MACE-MPA-0 (machine-learned potential) gives SrAu2Zn2 (I4/mmm) a volume of 22.1 Å³ per atom.
DFT-PBEsol gives CoB (Pnma) a volume of 7.5 Å³ per atom. In experiments on it, the volume is 7.86 Å³/atom (diffraction).
DFT-PBEsol gives AlP (P4_2/mnm) a volume of 21.4 Å³ per atom.
DFT-r2SCAN gives ZrPd2Mg (Fm-3m) a volume of 17.3 Å³ per atom.
DFT-r2SCAN predicts that NaHI2 (I4/mcm) has a volume of 29.9 Å³ per atom.
DFT-r2SCAN gives Cs2HgGeCl6 (Fm-3m) a volume of 29.7 Å³ per atom.
PET-OMAD-S+D3(BJ) (machine-learned potential) predicts that CdZn4SeTe4 (R3m) has a volume of 27.0 Å³ per atom.
WC predicts that Mg2CdHgTe4 (P3m1) (+1% equibiaxial strain in (0001)) has a volume of 34.2 Å³ per atom.
DFT-r2SCAN gives Cd2SnGeAs4 (I-4) a volume of 26.8 Å³ per atom.
DFT (LDA) predicts that ZrRhNiIn (F-43m) has a volume of 15.6 Å³ per atom.
DFT-r2SCAN gives Ag5Si (P-62m) a volume of 16.8 Å³ per atom.
MACE-MPA-0 (machine-learned potential) gives Ti2TaW2N5 (P3m1) a volume of 10.0 Å³ per atom.